MnFe2Al3 (P4/mmm) (at 12 GPa) was studied in DFT-PBEsol, where its relative change in volume ΔV/V0 equals -5.825 %.
Within PET-MAD-S 1.6 (machine-learned potential), Sc2CuPd (Fm-3m, No. 225) (fixed Sc2PtPd cell) (remark: without LO-TO splitting) is found to have a top zone-centre optical mode of 232 cm^-1.
Mg2SiO4 (Cmc2_1, No. 36) (at a pressure of 5 GPa) was studied in DFT-r2SCAN, where its volume equals 8.5 Å³/atom. In experiments on Mg2SiO4 (Pnma) at ambient pressure, the volume is 10.37 Å³/atom (diffraction).
CdCuSi (F-43m) was studied in SCAN+rVV10, where its DOS within ~0.2 eV of EF equals 0.315 states/eV per atom and its mean magnitude of the group velocity on the Fermi surface equals 10.68 10⁵ m/s.
Within HISS, Sc4S (R-3m, No. 166) is found to have a calculated energy gap of 0.00 eV.
Within HSE06+D3(BJ), Zn2SiGeSe6 (R3, No. 146) ([0001] axis strained uniaxially by +0.75%) is found to have a volume of 20.8 Å³/atom.
Within DFT-PBEsol, NbRuNiCu (Pmmm, No. 47) is found to have a wavenumber of the lowest-lying optical phonon at the Brillouin zone centre (negative if imaginary) of 162.8 cm^-1, an EPC constant λ of 0.106 and an electronic MFP λe (T = 300 K) of 24.12 nm.
Within DFT-HSE06, Mg2WCu3 (P4/mmm, No. 123) (remark: doubtful: it includes the strain energy of another functional's geometry) is found to have an E_form of 0.17 eV per atom.
Cu2HgSiSeS2Te (Cm, No. 8) ([100] axis strained uniaxially by -1.5%) was studied in DFT-HSE06, where its wavenumber of the lowest-lying optical phonon at the Brillouin zone centre (negative if imaginary) equals 20.91 cm^-1.
Within GLLB-SC, TiSiC2 (P3m1, No. 156) (at a pressure of 12 GPa) is found to have a calculated energy gap of 2.00 eV.
Ag2SiSe3 (C2/c, No. 15) (fixed Ag2SiS3 cell) was studied in DFT-HSE06, where its calculated energy gap equals 0.54 eV.
AlBAs2 (R3m, No. 160) (at a pressure of 5 GPa) was studied in CHGNet 0.3.0 (machine-learned potential), where its wavenumber of the lowest-lying optical phonon at the Brillouin zone centre (negative if imaginary) equals 47.69 cm^-1.
KMg4As3 (R-3m, No. 166) was studied in PET-MAD-S 1.6 (machine-learned potential), where its C44 equals 24.37 GPa, its ν_VRH equals 0.199, its isotropic aggregate VP equals 4.814 km/s, its polycrystalline transverse sound velocity equals 2.950 km/s and its ΘD (elastic) equals 331.2 K.
Within vdW-DF-cx, Cu2ZnSnS4 (I-4) (-1.5% uniaxial strain along [001]) is found to have a calculated direct gap Eg,dir of 0.164 eV.
Within rVV10, Hg2I4BrCl (P1, No. 1) is found to have an arithmetic mean of the Voigt and Reuss shear moduli of 4.06 GPa, a polycrystalline Young's modulus (Hill) of 11.02 GPa, a highest Γ-point phonon frequency of the simulation cell of 270.2 cm^-1, an excess enthalpy over a mechanical mixture of P1 HgI2Cl and P1 HgI2Br of 1.709 meV/atom and a ν_VRH of 0.355.
Sc3GaO (P63/mmc) was studied in r2SCAN+D3(BJ)-ATM, where its calculated energy gap equals 0.00 eV.
Within DFT-r2SCAN, Au2Al3 (P-3m1, No. 164) is found to have a DOS within ~0.2 eV of EF of 0.258 states/eV per atom.
Within DFT-HSE06, CsLiSnBr5Cl (P1, No. 1) is found to have a volume of 37.6 Å³/atom.
Within DFT (LDA), Cs2FeGeTe4 (I-42m, No. 121) is found to have a highest Γ-point phonon frequency of the simulation cell of 252.2 cm^-1 and a highest spin magnetic moment among all atomic sites of 3.393 Bohr magnetons.
Within DFT-PBEsol, BaMgIn3 (I-4m2, No. 119) (remark: without LO-TO splitting) is found to have a top zone-centre optical mode of 197 cm^-1.
Within r2SCAN+rVV10, Sr2AgAuCo2Si4 (C222) is found to have a volume of 18.0 Å³/atom.
Within DFT-PBEsol, Si2GeC (P-4m2) (remark: doubtful: the cell and its end members may not have kept one structure) is found to have an excess enthalpy over a mechanical mixture of F-43m SiC and F-43m SiGe of 408.5 meV/atom.
Li2CdSiSe4 (I-4, No. 82) was studied in r2SCAN50, where its calculated energy gap equals 5.93 eV.
Within GW (G₀W₀@r2SCAN), chalcopyrite ZnGeP2 (I-42d) (+1.2% biaxial strain in the (001) plane) is found to have a calculated direct gap Eg,dir of 1.859 eV. In the lab, unstrained ZnGeP2 (I-42d) shows a smallest direct gap of 2.39 eV (300 K, reflectance spectra).
Cd2Sn3O8 (C2/m, No. 12) (at a pressure of 6 GPa) was studied in DFT-HSE06, where its calculated energy gap equals 3.19 eV.
Within DFT-HSE06, CdHfZn (I4mm) is found to have a calculated energy gap of 0.00 eV.
CdGa2O4 (P-42m, No. 111) (+1.2% equibiaxial strain in (001)) was studied in DFT-r2SCAN, where its E_strain equals 1.875 meV/atom and its mean in-plane normal stress in the tension-positive convention equals 1.750 GPa.
Within DD-r2SCANH, CSe2 (Pa-3, No. 205) is found to have a calculated energy gap of 4.87 eV.
Eu2O2Se (P-3m1) (-1% uniaxial strain along [11-20]) was studied in DFT-HSE06, where its magnetic moment per atom equals 2.40 μB per atom.
Within r2SCAN+D3(BJ)-ATM, Mg2Sn3O8 (C2/m, No. 12) (remark: doubtful: it includes the strain energy of another functional's geometry) is found to have an E_form of -2.16 eV per atom.
SrAl2S4 (I422, No. 97) (+0.8% equibiaxial strain in (110)) was studied in GW (G₀W₀@r2SCAN), where its calculated direct gap Eg,dir equals 5.790 eV.
Within DFT-r2SCAN, CsTlBr2 (R-3m) is found to have a lattice parameter along the a axis of 4.947 Å, a c lattice constant of 24.17 Å, a density ρ of 4.833 g cm⁻³ and an average nearest-neighbor distance of 3.444 Å.